Computed values

formula  space group  case  functional  remark  result  measured
PtSeTe  P3m1  -  PBE+D3(BJ)  -  atomic volume 22 Å3/atom  -
Mo2S3Te  P-6m2  under biaxial strain of +1% in the (0001) plane  MACE-MPA-0+D3(BJ) (machine-learned potential)  -  atomic volume 19 Å3/atom  -
hafnium titanate  P2_12_12  shear strain of +4.5% between the [100] and [010] directions  DFT-PBEsol  -  computed VBM–CBM gap 2.7 eV  HfTiO4 (orthorhombic, Pbcn): optical gap 3.42 eV (film, annealed, indirect allowed transition, XPS Hf:Ti 0.38:0.62, optical absorption)
Heusler TiFe2Sn  -  under biaxial strain of -1.5% in the (001) plane  DFT-PBE  doubtful  N(E) within ~0.2 eV of EF 0.123 states/eV per atom  -
dicesium tin hexaiodide  Fm-3m  -  MACE-MPA-0+D3(BJ) (machine-learned potential)  -  atomic volume 44 Å3/atom  volume 43.67 Å³/atom (293 K, diffraction)
Ba2CoMoO6  Fm-3m  -  RPBE  -  N(E) within ~0.2 eV of EF 0.489 states/eV per atom; spin polarization near the Fermi level -100 %; maximum local spin moment 2.561 μ_B  ordered moment 2 μB (for Co, 4 K, neutron diffraction)
ScGaSi2O7  C2  -  PBE0  -  computed VBM–CBM gap 6.8 eV  -
Ge2SiN4  Cc  -  DFT-PBEsol  -  static relative permittivity 11  -
Mg3ZnO4  Pm-3m  -  GW (G0W0 from PBE)  -  computed VBM–CBM gap 4.5 eV  -
Mg3Cd4HgTe8  Pm  -  DFT (LDA)  -  ΔEf -0.5 eV/atom  -
tetracobalt nitride  Pm-3m  (111)-layered antiferromagnetic order  vdW-DF-cx  -  magnetic moment per atom 0.0 μB per atom  -
ScYAl2N4  P2/m  -  PET-MAD-S 1.6 (machine-learned potential)  without LO-TO splitting  highest-frequency Γ mode without LO–TO splitting 720 1/cm  -
SiS2-type beryllium diiodide  -  -  PBE+D3(BJ)  -  ρ_calc 4.383 g/cm^3; mean NN distance 2.414 angstrom; lattice parameter along the a axis 5.933 angstrom; b 11.26 angstrom; lattice parameter c 5.960 angstrom; mean bond length between the I site and its 2 nearest neighbours 2.414 angstrom  density 4.325 g/cm³ (orthorhombic, 298 K), a = 6.025, b = 11.316, c = 6.035 Å (diffraction, on the paper's own axes)
Al2B2N3Sb  Amm2  P = 2 GPa  DFT (LDA)  -  atomic volume 13 Å3/atom  -
Y2C3  I-43d  +0.75% biaxial strain in the (001) plane  LAK  -  computed VBM–CBM gap 0.0 eV  unstrained Y2C3 (Pu2C3 type, I-43d): band gap 0 eV (a metal, no gap)
TiSi2O6  C2  -  DFT-PBE  -  atomic volume 15 Å3/atom  -
In8PAs7  I-42m  under biaxial strain of -0.75% in the (110) plane  DFT-PBEsol  -  lattice parameter along the a axis 6.060 angstrom; lattice parameter c 24.04 angstrom; ρ_calc 5.546 g/cm^3; mean NN distance 2.601 angstrom; shortest As–X distance (X in the first shell) 2.619 angstrom; distance from As to its farthest first-shell neighbor 2.636 angstrom  -
ZrTiSi4  C2/m  under biaxial strain of -0.5% in the (010) plane  DFT-r2SCAN  -  N(E) within ~0.4 eV of EF 0.278 states/eV per atom; strain energy per atom 0.681 meV/atom; mean in-plane stress (negative in compression) -1.268 GPa  -
HgAu2SiS4  -  nanosheet  DFT-PBE  -  EA 4.5 eV  -
CdZn9  Amm2  under biaxial strain of -0.75% in the (001) plane  DFT-r2SCAN  -  atomic volume 15 Å3/atom  -
yttrium orthotantalate  P-4m2  P = 5 GPa  HSE06@PBE  -  computed VBM–CBM gap 4.4 eV  YTaO4 (phase not stated) at ambient pressure: optical gap 5.2 eV (luminescence excitation spectrum)
Pb2ScTaS6  Pmma  -  DFT (LDA)  -  computed VBM–CBM gap 0.4 eV  -
WTi3Si4  Pmm2  uniaxial [001] strain of -1.5%  PET-MAD-S 1.6 (machine-learned potential)  -  strain energy per atom 1.110 meV/atom; σ_uniaxial (tensile > 0) -1.240 GPa  -
TaPtTe4  C2/m  -  PBE+D3(BJ)  -  ΔEf -0.2 eV/atom  -
CoCu  P6_3/mmc  -  DFT-PBEsol  -  magnetic moment per atom 0.8 μB per atom  -
Hf2TiS6  P-3m1  under biaxial strain of +0.8% in the (0001) plane  PBE+D3(BJ)  -  atomic volume 21 Å3/atom  -
ScInGaN3  Imm2  -  DFT-PBEsol  -  compression modulus 153 GPa  -
CsBaI3  Pnma  uniaxial [001] strain of -2.25%  HSE06@PBE  -  computed smallest valence-to-conduction band gap at the same k-point 4.703 eV  -
Cd4S2SeTe  Cm  uniaxial [010] strain of -1.5%  SevenNet-0 (machine-learned potential)  -  atomic volume 29 Å3/atom  -
cubic sodium tetrathioantimonate  -  shear strain of +4.5% between the [001] and [110] directions  DFT-PBEsol  without LO-TO splitting  highest-frequency Γ mode without LO–TO splitting 376 1/cm  -
Hf3Ti2N5  R-3m  uniaxial [0001] strain of +2%  PET-OMat-S (machine-learned potential)  -  atomic volume 11 Å3/atom  -
C54 titanium disilicide  -  under biaxial strain of +1.5% in the (010) plane  DFT-PBE  -  N(E) within ~0.2 eV of EF 0.384 states/eV per atom; strain energy per atom 8.310 meV/atom; mean in-plane stress (negative in compression) 5.987 GPa  -